Simulation summary

Q: What does DFT (PBE) give for TiCrNi2C2 (P-62m)?
A: The net magnetic moment μ is 0.2 Bohr magnetons per atom.

Task: estimate the rSCAN result for monoclinic ordered W0.5Mo0.5O3 (P21) (biaxially strained by -3% in the (001) plane) (remark: doubtful).
Answer: electron effective mass m* 0.37 m0

Task: estimate the PET-OMat-S (machine-learned potential) result for MnFeCo6 (Fm-3m).
Answer: formation enthalpy 0.0 eV atom⁻¹

Task: estimate the DFT (PBE) result for rhombohedral HfCrNO (R3m).
Answer: atomic volume 11 A^3/atom

Task: estimate the vdW-DF2 result for monoclinic Si2GeO6 (C2) (biaxially strained by -2% in the (001) plane) (remark: doubtful).
Answer: hole effective mass mh* harmonically averaged over directions 4.275 m0

Q: What does DFT (PBEsol) give for tetragonal TiNbN2 (P4/mmm) (biaxially strained by +1.5% in the (001) plane)?
A: The atomic volume is 10 A^3/atom.

Task: estimate the DFT (PBEsol) result for orthorhombic ordered Hf0.75Zr0.25N (Cmmm) (biaxially strained by -0.75% in the (001) plane).
Answer: atomic volume 11 A^3/atom

Q: What does PBEsol0 give for tetragonal ordered HgS0.5Te0.5 (P-4m2) (+0.5% strain applied along the [001] axis)?
A: The calculated band gap Eg is 0.6 eV.

Task: estimate the DFT (PBEsol) result for a free-standing 2D crystal of InSbTe3.
Answer: calculated band gap Eg 0.3 eV

Task: estimate the DFT (LDA) result for rhombohedral Ta2Si3C3Sn2 (R3m).
Answer: density of states N(E) averaged over approximately EF ± 0.2 eV 0.546 states/eV per atom

Task: estimate the rev-vdW-DF2 result for WNbTe4 (P-6m2) (remark: without LO-TO splitting).
Answer: highest optical phonon frequency at Γ 255 cm^-1

Task: estimate the SCAN result for Ge4SSe2Te (Pm).
Answer: calculated lowest direct bandgap 0.729 eV

Q: What does DFT (PBEsol) give for ScS (Fm-3m) (on the lattice of LaS)?
A: The calculated band gap Eg is 0.0 eV.

Task: estimate the DFT (r2SCAN) result for rhombohedral ordered Mg0.5Zn0.5O (R-3m) (-1.5% strain applied along the [0001] axis) (remark: without LO-TO splitting).
Answer: highest optical phonon frequency at Γ 563 cm^-1

Task: estimate the PBE+D3(BJ) result for rhombohedral LiBiO3 (R-3c).
Answer: calculated lowest direct bandgap 0.635 eV
As measured, LiBiO3 (Pccn) has an optical gap of 1.8 eV (diffuse reflectance).

Task: estimate the DFT (PBE) result for tetragonal MgGeO3 (I4/mcm).
Answer: atomic volume 10 A^3/atom
Measurements on MgGeO3 (C2/c) find a volume of 10.88 Å³/atom (293 K, diffraction).

Q: What does DFT (LDA) give for rock-salt SrTe (Fm-3m)?
A: The calculated band gap Eg is 1.5 eV.
As measured, it has a smallest direct gap of 3.6 eV (optical spectroscopy).

Task: estimate the DFT (PBE) result for hexagonal ZnS (biaxially strained by -1% in the (0001) plane).
Answer: E_strained − E_unstrained 2.023 meV atom⁻¹ and average in-plane stress (σxx + σyy)/2 (tensile > 0) -1.478 GPa

Q: What does PBE+D3(BJ) give for monoclinic Ta2WS6 (Cm) (biaxially strained by +0.75% in the (001) plane)?
A: The density of states N(E) averaged over approximately EF ± 0.2 eV is 0.535 states/eV per atom, the E_strained − E_unstrained is 1.546 meV atom⁻¹ and the average in-plane stress (σxx + σyy)/2 (tensile > 0) is 2.001 GPa.

Task: estimate the DFT (PBE) result for orthorhombic Ti2TaVO8 (Pmm2) (shear strain of +4.5% between the [100] and [001] directions).
Answer: net magnetic moment μ 0.1 Bohr magnetons per atom

Task: estimate the PET-OMat-S (machine-learned potential) result for VSe (Cmcm) (remark: doubtful: it relaxed to a cell whose proportions differ from the given one's by over 8%).
Answer: atomic volume 18 A^3/atom
Experimentally, VSe (P63/mmc) has a volume of 16.59 Å³/atom (diffraction).

Q: What does DFT (PBE) give for trigonal Cd3HgZn2Te6 (P3m1)?
A: The formation enthalpy is -0.4 eV atom⁻¹.

Q: What does DFT (PBEsol) give for tetragonal BaAl2ZrO6 (P4/mmm)?
A: The lattice constant a is 3.742 angstrom, the lattice constant c is 7.463 angstrom, the density ρ is 6.014 g/cm3 and the average distance from each atom to its closest neighbor is 1.998 angstrom.

Q: What does DFT (LDA) give for tetragonal CoNiSi4 (P4/mmm) (remark: without LO-TO splitting)?
A: The highest optical phonon frequency at Γ is 442 cm^-1.

Q: What does DFT (PBE) give for monoclinic ordered GeS0.5Te0.5 (Cm) (-1.2% strain applied along the [100] axis)?
A: The E_strained − E_unstrained is 0.308 meV atom⁻¹ and the stress along the uniaxial loading direction (positive for tension) is -0.330 GPa.

Q: What does PET-OMat-S (machine-learned potential) give for monoclinic Mg2SnGeN4 (Pc) (biaxially strained by +1% in the (001) plane)?
A: The E_strained − E_unstrained is 1.978 meV atom⁻¹ and the average in-plane stress (σxx + σyy)/2 (tensile > 0) is 2.384 GPa.

Q: What does DFT (PBEsol) give for tetragonal Mn2FeNi (P4/mmm) ((100) in-plane biaxial strain of -2.25%, no out-of-plane cell relaxation)?
A: The density of states N(E) averaged over approximately EF ± 0.2 eV is 1.099 states/eV per atom, the mean magnitude of the group velocity on the Fermi surface is 2.290 10⁵ m/s, the spin polarization P close to the Fermi level is 21.55 %, the maximum spin magnetic moment on a single atom is 2.623 μB and the average in-plane stress (σxx + σyy)/2 (tensile > 0) is -9.507 GPa.

Task: estimate the r2SCAN+D3(BJ) result for trigonal Se (P3121) (+0.5% strain applied along the [0001] axis) (remark: doubtful: it relaxed to a cell whose proportions differ from the given one's by over 8%).
Answer: electron effective mass m* 0.21 m0

Task: estimate the DFT (PBE) result for monoclinic In2Au2O3Se3 (C2) (remark: doubtful: the gap is so narrow that the bands may be crossed or inverted).
Answer: calculated lowest direct bandgap 0.553 eV

Q: What does PET-OMat-S (machine-learned potential) give for HgZn3S4 (P3m1) (+1.5% biaxial strain in the (0001) plane)?
A: The atomic volume is 22 A^3/atom.

Q: What does DFT (r2SCAN) give for rhombohedral MgMnSSe (R3m) (remark: not the ground state; doubtful: it includes the strain energy of another functional's geometry)?
A: The formation enthalpy is -1.3 eV atom⁻¹.

Task: estimate the DFT (PBE) result for monoclinic CoCuAl (Pm) (2.5 GPa).
Answer: largest Al–ligand distance in the first coordination shell 2.824 angstrom and relative volume change -1.716 %